Calculated properties

GW (G₀W₀@r²SCAN) predicts that tetragonal Al2HgO4 (P-42m) has a calculated direct gap Eg,dir of 3.648 eV.
DFT (LDA) predicts that trigonal HgSiSe (P3m1) has a density of states within about 0.2 eV of the Fermi energy of 0.289 states/eV per atom and a mean carrier speed at the Fermi energy of 8.337 10⁵ m/s.
r²SCAN-L predicts that CsErO2 (R-3m) has a max. atomic spin moment ms of 2.880 μB.
DFT (r2SCAN) predicts that tetragonal NiCoScGe2 (I-4m2) has a density of states within about 0.2 eV of the Fermi energy of 0.471 states/eV per atom, a spin polarisation near the Fermi level of 15.77 % and a max. atomic spin moment ms of 1.022 μB.
rev-vdW-DF2 predicts that orthorhombic VNO2Cl6 (Cmmm) has a cell volume per atom of 21 Å3/atom.
DFT (LDA) gives CsClF6 (R-3m) a cell volume per atom of 16 Å3/atom.
DFT (r2SCAN) gives hexagonal Ni5Mn (P-62m) a total magnetic moment per atom of 1.2 μ_B/atom.
DFT (r2SCAN) predicts that tetragonal BiZnSrSb (I4/mmm) has a B0 of 40 GPa.
hybrid DFT (HSE06) gives CaCoPdGe2 (I-4m2) a cell volume per atom of 18 Å3/atom.
HSEsol+SOC predicts that TaNbB4 (P6/mmm) (remark: doubtful) has a density of states within about 0.4 eV of the Fermi energy of 0.271 states/eV per atom.
mBJ gives orthorhombic lead hexafluorozirconate (Cmme) an absorption edge at α = 10 μm⁻¹ of 6.698 eV, a spectral reflectance at 589 nm of 5.368 %, a RI at 589 nm of 1.603, an imaginary refractive index (589 nm) of 0.000, a RI at 193 nm of 2.024 and an imaginary refractive index (193 nm) of 0.010.
optPBE-vdW gives cubic GaCoOsZr (F-43m) a B0 of 187 GPa.
DFT (LDA) predicts that orthorhombic HfSTe (Aem2) has a calculated band gap of 0.0 eV.
DFT (r2SCAN) gives monoclinic SnZrPb2O6 (Pm) (ε_biax = +0.75% in the (001) plane) a longest O–X distance (X = first-shell neighbor) of 2.202 Å and an out-of-plane strain normal to (001) of -0.588 %.
MS2 predicts that rhombohedral Hf3Si3N8 (R3) has a mh* (harmonic average over directions) of 1.570 mₑ.
DFT (PBEsol) predicts that tetragonal Pt2CoCr (P4/mmm) (remark: doubtful) has an a-axis length of 3.789 Å, a length of lattice vector c of 3.681 Å, a calculated density of 15.74 g/cc, a mean nearest-neighbour distance of 2.641 Å, a distance from platinum to the closest atom in its first coordination shell of 2.641 Å and a longest Pt–X distance (X = first-shell neighbor) of 2.679 Å. In the lab, it shows a = 3.819, c = 3.746 Å (diffraction).
HSE12 predicts that copper aluminate spinel (ε_[001] = +1%, uniaxial) has a total magnetic moment per atom of 0.1 μ_B/atom.
MACE-MPA-0 (machine-learned potential) predicts that trigonal Sb3GaN4 (P3m1) (remark: doubtful: it relaxed to a cell whose proportions differ from the given one's by over 8%; without LO-TO splitting) has a top zone-centre optical mode of 515 cm^-1.
DFT (r2SCAN) gives cubic Cs3SO4H (P-43m) a conduction-band effective mass of 0.53 mₑ.
rVV10 predicts that monoclinic Si2H2Cl4 (P2_1/c) (ε_[001] = +0.5%, uniaxial) (remark: doubtful) has a mh* (harmonic average over directions) of 2.597 mₑ.
SevenNet-0+D3(BJ) (machine-learned potential) gives double perovskite Ba2ScNbO6 (Fm-3m) a cell volume per atom of 14 Å3/atom.
PET-OMat-S (machine-learned potential) predicts that orthorhombic ordered GeS0.25Se0.75 (Cmmm) (remark: without LO-TO splitting) has a top zone-centre optical mode of 181 cm^-1.
DFT (PBEsol) gives monoclinic ordered Sr0.5Ca0.5Mg2O3 (C2/m) (ε_biax = +1% in the (001) plane) an E(ε) − E(0) of 1.818 meV/atom and an average in-plane normal stress (+ tensile, − compressive) of 2.657 GPa.
WC predicts that tetragonal dichromium carbide (I4/mcm) has a heat of formation of 0.0 eV atom⁻¹.